Calculated properties

AlGaMgO₄ in Imma, +2% biaxial strain in the (001) plane, other dimensions held by DFT-PBE => nearest-neighbor distance averaged over all atoms 1.978 Å, shortest Al–neighbor distance in the first coordination shell 1.946 Å, first-shell Al bond distance (max.) 1.986 Å
niobium mononitride (NbN) in I4₁md by DFT (r2SCAN) => K_0 331 GPa; vs lab value: NbN (hexagonal epsilon-NbN, P63/mmc): bulk modulus = 373.3 GPa (ceramic, 300 K, ultrasonic interferometry)
B2 cobalt monoaluminide, at 3 GPa by DFT-PBEsol => V/N 11.1 Å^3/atom
SnSb2Te4, sheet, +3% biaxial strain in its plane by HSE06@PBE => calculated E_g^dir 0.963 eV
Bi₂FeO₆Ru in C2/m by DFT (r2SCAN) => calculated VBM–CBM gap 0.00 eV
MgO₂Zn in P4/mmm, +1.5% uniaxial strain along [110] by DFT-PBEsol => a-axis lattice constant 3.020 Å, unit-cell edge length c 4.220 Å, crystallographic density D_x 5.252 g/cm³, nearest-neighbor distance averaged over all atoms 2.110 Å, shortest Zn–neighbor distance in the first coordination shell 2.110 Å, first-shell Zn bond distance (max.) 2.156 Å
Al₃InP₄ in P4̄3m, +1% uniaxial strain along [001] by B3LYP => calculated VBM–CBM gap 3.01 eV
BiGa₂Sb in P4mm, at 6 GPa by vdW-DF2 (remark: doubtful: it relaxed to a cell whose proportions differ from the given one's by over 8%) => calculated VBM–CBM gap 0.00 eV
Al₄Be₅Fe₂ in C2/m, -1.2% biaxial strain in the (001) plane by DFT-PBE => first-shell Al bond distance (max.) 2.979 Å, strain component in the direction normal to (001) 0.559 %
In₂N₅Sc₂Y in R3m, +0.75% uniaxial strain along [1-100] by SevenNet-l3i5+D3(BJ) (machine-learned potential) => elastic strain energy 0.587 meV atom⁻¹, uniaxial stress (tension positive) 1.979 GPa
K2CuLaCl6 in Fm-3m, at 2 GPa by PET-OMAD-S (machine-learned potential) => V/N 26.6 Å^3/atom
BiKO₂ in R3̄m, at 5 GPa by r2SCAN+D3(BJ) => V/N 16.2 Å^3/atom; vs lab value: BiKO2 (C2/c) at ambient pressure: volume = 18.92 Å³/atom (diffraction)
AlAs₅Ga₄ in Imm2, -1.5% uniaxial strain along [100] by DFT-PBEsol => average electron effective mass 0.04 m_e
AlAsGaSb in R3m by DFT (LDA) => E_f -0.21 eV/atom
SnSSe, sheet, -2.4% uniaxial strain along a shortest lattice vector by HSE06@PBE (remark: doubtful) => electron affinity χ 5.20 eV
gamma-HMnO₂ in P2₁/c, +1.5% shear strain between [100] and [010] by DFT-PBEsol => harmonic mean of the directional hole effective masses 1.697 m_e, largest atomic spin magnetic moment 3.463 μ_B, elastic strain energy 0.397 meV atom⁻¹, shear stress τ 1.018 GPa